Calculated properties

antimony trisulfide (space group R3̄c, rhombohedral), at 1 GPa; HSE06; change in volume -7.333 %
TaWNiAl (space group F4̄3m, cubic); HSE06 (remark: doubtful: it includes the strain energy of another functional's geometry); energy of formation 0.0 eV/atom
Mo₅Co (space group Cmmm, orthorhombic); MACE-MPA-0 (machine-learned potential); volume 15 Å³/atom
wurtzite AlAs (space group P63mc), +2% uniaxial strain along [0001]; rVV10; calculated smallest direct gap 1.312 eV; vs observed: unstrained AlAs (F-43m): smallest direct gap 3.02 eV (298 K, at zone centre)
cadmium sulfide (space group P6₃mc, hexagonal), initialized in the P63mc phase; PBEsol (remark: doubtful); mean electronic relative permittivity 6.376; long-wavelength refractive index (mean over directions) 2.525; vs observed: CdS (wurtzite, P63mc): electronic permittivity 5.2 (averaged), refractive index 2.529
Cr₈Co (space group I4/mmm, tetragonal), +1.2% [100] uniaxial strain; PBEsol; volume 11 Å³/atom
MoCrRuB₂ (space group Pnnm, orthorhombic); PBE; net moment 0.0 μB/atom
L12 PdCu₃, -1.5% [110] uniaxial strain; OFR2; energy relative to the unstrained cell 2.001 meV/atom; uniaxial stress, positive in tension -2.655 GPa
AuBiTe (space group C2/c, monoclinic), ε_biax = +2.4% in the (001) plane; r2SCAN+D3(BJ)-ATM; volume 30 Å³/atom
Zr2Te (space group Cmcm); HSE06; density of states within about 0.2 eV of the Fermi level 0.406 states/eV per atom
Ba₂CuNi₃P₈ (space group P4̄m2, tetragonal); AM05; density of states within about 0.4 eV of the Fermi level 0.318 states/eV per atom
rhombohedral lead zirconate (space group R3c, rhombohedral); TASK; onset of strong absorption (10 per μm) 5.060 eV; reflectance at 589 nm 14.48 %; refractive index at 589 nm 2.228; extinction coefficient at 589 nm 0.000; refractive index at 193 nm 3.265; extinction coefficient at 193 nm 1.284; vs observed: PbZrO3 (Pbam): refractive index 2.18 (at 589 nm, middle principal value)
Mg₅NiIn (space group P4/mmm, tetragonal), ε_biax = -0.75% in the (001) plane; PET-OMat-S (machine-learned potential); energy relative to the unstrained cell 0.513 meV/atom; mean in-plane stress, positive in tension -0.518 GPa
Zr₂Nb₅ (space group I4/mmm, tetragonal); SevenNet-0 (machine-learned potential); energy of formation 0.1 eV/atom
CeRuBiO (space group P4/nmm, tetragonal); PBEsol; elastic constant C13 74.65 GPa; elastic constant C33 84.45 GPa; elastic constant C44 37.32 GPa; largest spin moment on one atom 0.669 μB; Poisson's ratio (Hill average) 0.323; longitudinal speed of sound in a polycrystal 3.671 km/s
Ti₃TaC₃ (space group Cmcm, orthorhombic), ε_biax = +0.8% in the (010) plane; PET-MAD-S 1.6 (machine-learned potential); energy relative to the unstrained cell 1.811 meV/atom; mean in-plane stress, positive in tension 3.131 GPa
coronene (C₂₄H₁₂), at 3 GPa; HSE06+D3(BJ); volume 8 Å³/atom; vs observed: C24H12 (P21/c) at ambient pressure: volume 9.92 Å³/atom (diffraction)
InAlP2 (space group P-4m2), +3% uniaxial strain along [001]; PBEsol; lattice constant a 3.967 Å; lattice constant c 5.838 Å; density 3.682 g/cm³; mean distance to the nearest neighbour 2.428 Å; shortest distance from P to its first shell of neighbours 2.392 Å; longest distance from P to its first shell of neighbours 2.537 Å
WPt₂S₄Te₂ (space group C2/m, monoclinic); PET-OMat-S (machine-learned potential); bulk modulus 25 GPa
CoNi5Al2 (space group I4/mmm); PBEsol; density of states within about 0.2 eV of the Fermi level 0.982 states/eV per atom; spin polarisation near the Fermi level -60.38 %; largest spin moment on one atom 1.170 μB
MnNi₆In (space group P4/mmm, tetragonal); AM05+SOC; density of states within about 0.2 eV of the Fermi level 1.059 states/eV per atom; largest spin moment on one atom 3.030 μB; largest orbital moment on one atom, in size 0.018 μB
MgZn2O3 (space group P3m1), +2.4% uniaxial strain along [11-20], other dimensions held; r2SCAN; energy relative to the unstrained cell 4.361 meV/atom; uniaxial stress, positive in tension 4.858 GPa
Pb₃CdSSe₃ (space group Imm2, orthorhombic), +2% [100] uniaxial strain; rVV10; calculated smallest direct gap 1.028 eV
BiSeO (space group I4/mmm, tetragonal); r2SCAN; volume 21 Å³/atom
TiMnPd₆ (space group P4/mmm, tetragonal); LDA (remark: without LO-TO splitting); top optical phonon 233 cm-1
Ge₂Bi₂Te₅ (space group P1, triclinic), P1 configuration, 56% heteroatomic pairs; PBEsol; energy relative to the Cm order 0.140 meV/atom
Sr2RuAlO6 (space group Fm-3m), -1% biaxial strain in the (001) plane; LDA (remark: not the ground state); calculated band gap 0.0 eV
C2I4O2Pt2 (space group C2/c), at 4 GPa; TASK; calculated band gap 1.9 eV
ZnNi₅ (space group P6/mmm, hexagonal); PBEsol; density of states within about 0.2 eV of the Fermi level 1.358 states/eV per atom; spin polarisation near the Fermi level -16.72 %; largest spin moment on one atom 0.282 μB; energy relative to the Cmmm structure 256.8 meV/atom
LiSrHfNbO6 (space group F-43m); SOGGA11; bulk modulus 170 GPa
K₂CdTiO₄ (space group I4̄, tetragonal), applied [001]–[110] shear of +3.38%; vdW-DF-C09 (remark: doubtful); hole mass (harmonic mean over directions) 5.046 m_e
Hf₆InGaN (space group P3m1, trigonal); HSE06; calculated band gap 0.0 eV